At the PBEsol level, magnesium monosulfide [P6₃mc] (biaxially strained by +3% in the (0001) plane) shows a CBM effective mass of 0.25 m_0. According to LDA, SrSc₂B₂O₇ [R32] has a CBM effective mass of 0.57 m_0. At the PBE+D3(BJ) level, AuAlSe₂ [Pmn2₁] (remark: doubtful: the k-points may have missed a band edge, or a crossing of bands) shows a CBM effective mass of 0.42 m_0. At the PBEsol level, Cs₂Cu₂TiSe₄ [P4₂/mcm] (under 1.5 GPa pressure) shows a CBM effective mass of 0.72 m_0. At the PBE level, ScNbO4 [P-4m2] (remark: doubtful) shows a CBM effective mass of 0.64 m_0. At the r2SCAN level, MgZn₄O₅ [C2/m] (ε_[001] = +0.75%, uniaxial) shows a CBM effective mass of 0.24 m_0. At the r2SCAN+rVV10 level, TlGaSSe [P6̄m2] shows a CBM effective mass of 0.11 m_0. According to PBEsol, ZrSi2O6 [C222] (-2.4% biaxial strain in the (001) plane) has a CBM effective mass of 0.62 m_0. According to SCAN, Hf₂Si₃C₅ [R3m] (biaxially strained by +3% in the (0001) plane) has a CBM effective mass of 0.72 m_0. According to SCAN, ScAlN2 [Cm] (-1.5% biaxial strain in the (010) plane) has a CBM effective mass of 1.17 m_0. At the WC level, TaNbV₂O₁₀ [Pm] (biaxially strained by -0.5% in the (100) plane) shows a CBM effective mass of 1.28 m_0. According to PBE, TiGeO₄ [F4̄3m] (remark: doubtful) has a CBM effective mass of 3.34 m_0. According to WC, CdAl4O7 [C2/c] has a CBM effective mass of 0.40 m_0. According to r2SCAN, Li₂CoTiO₄ [P1̄] (remark: doubtful) has a CBM effective mass of 3.40 m_0. At the PBE level, Li2TaNbO6 [R-3] shows a CBM effective mass of 0.63 m_0. At the PBEsol level, ZrSi₃O₈ [C2] shows a CBM effective mass of 0.66 m_0. At the r2SCAN+D3(BJ) level, AlN [F-43m] shows a CBM effective mass of 0.37 m_0. At the PBEsol level, hafnium(IV) silicate [Fmmm] (ε_[010] = -0.8%, uniaxial) shows a CBM effective mass of 0.77 m_0. At the PBEsol level, Cs₂LiBiBr₆ [Fm3̄m] shows a CBM effective mass of 0.48 m_0. At the PBE level, hafnium titanate [Pmmm] (ε_[010] = -1.5%, uniaxial) (remark: doubtful) shows a CBM effective mass of 1.01 m_0. At the PW91 level, ScZnAlO4 [R3m] (-2.4% biaxial strain in the (0001) plane) shows a CBM effective mass of 0.43 m_0. According to PBEsol, Li₃Ag₅O₄ [C2/m] has a CBM effective mass of 0.90 m_0. According to PBE, HfSi₃O₈ [C2] (under 9 GPa pressure) has a CBM effective mass of 1.94 m_0. As measured, unstrained Zn3InGaO6 (R-3m) has an electron mass of 0.2 m_e (Seebeck coefficient against carrier density). At the PBE level, Zn3InGaO6 [R3m] (+3% uniaxial strain along [0001], other dimensions held) (remark: doubtful: the differences between the cells may be largely numerical noise or rounding) shows a CBM effective mass of 0.16 m_0.